{"compound": "Ge3Si5", "space_group": "Cmm2, #35", "system": "external pressure of 2 GPa", "method": "GGA-PBE", "remark": "without LO-TO splitting", "highest phonon wavenumber at q = 0 (without LO–TO splitting) [cm^-1]": 486}
{"compound": "Ti2SrBaO6", "space_group": "Cm, #8", "system": "under biaxial strain of +2% in the (001) plane, other dimensions fixed", "method": "MACE-MPA-0+D3(BJ) (machine-learned potential)", "remark": "without LO-TO splitting", "highest phonon wavenumber at q = 0 (without LO–TO splitting) [cm^-1]": 728}
{"compound": "zinc-blende GaP", "system": "uniaxially strained by -1% along [110]", "method": "LDA", "remark": "without LO-TO splitting", "highest phonon wavenumber at q = 0 (without LO–TO splitting) [cm^-1]": 372, "experiment": "unstrained GaP (F-43m): highest zone-centre phonon 364.2 cm⁻¹ (far-infrared ellipsometry)"}
{"compound": "Hg4Te3Se", "space_group": "P-43m, #215", "method": "Stillinger-Weber (force field)", "remark": "without LO-TO splitting", "highest phonon wavenumber at q = 0 (without LO–TO splitting) [cm^-1]": 198}
{"compound": "rhombohedral GeTe", "method": "PET-OMat-S (machine-learned potential)", "remark": "without LO-TO splitting", "highest phonon wavenumber at q = 0 (without LO–TO splitting) [cm^-1]": 147, "experiment": "highest zone-centre phonon 122 cm⁻¹ (rhombohedral, A1 mode, Raman)"}
{"compound": "TiS2", "space_group": "P63/mmc", "system": "-1% uniaxial strain along [0001]", "method": "LDA", "remark": "without LO-TO splitting", "highest phonon wavenumber at q = 0 (without LO–TO splitting) [cm^-1]": 403}
{"compound": "SnSi3", "space_group": "Fmm2, #42", "method": "GFN1-xTB (tight binding)", "remark": "without LO-TO splitting", "highest phonon wavenumber at q = 0 (without LO–TO splitting) [cm^-1]": 474}
{"compound": "NbP", "space_group": "P63/mmc, #194", "method": "PET-MAD-S 1.6 (machine-learned potential)", "remark": "doubtful: it relaxed to a cell whose proportions differ from the given one's by over 8%; without LO-TO splitting", "highest phonon wavenumber at q = 0 (without LO–TO splitting) [cm^-1]": 411, "experiment": "NbP (I41md): highest zone-centre phonon 391 cm⁻¹ (single crystal, Raman at room temperature)"}
{"compound": "Mg3Lu", "space_group": "Pm-3m, #221", "method": "SevenNet-0 (machine-learned potential)", "remark": "without LO-TO splitting", "highest phonon wavenumber at q = 0 (without LO–TO splitting) [cm^-1]": 172}
{"compound": "Ga5Al2P2As5", "space_group": "R3m", "method": "PET-MAD-S 1.6+D3(BJ) (machine-learned potential)", "remark": "without LO-TO splitting", "highest phonon wavenumber at q = 0 (without LO–TO splitting) [cm^-1]": 413}
{"compound": "Nb3CN2", "space_group": "P-3m1, #164", "method": "PET-MAD-S 1.6 (machine-learned potential)", "remark": "without LO-TO splitting", "highest phonon wavenumber at q = 0 (without LO–TO splitting) [cm^-1]": 598}
{"compound": "EuZn2PAs", "space_group": "P3m1", "method": "MACE-MPA-0 (machine-learned potential)", "remark": "without LO-TO splitting", "highest phonon wavenumber at q = 0 (without LO–TO splitting) [cm^-1]": 248}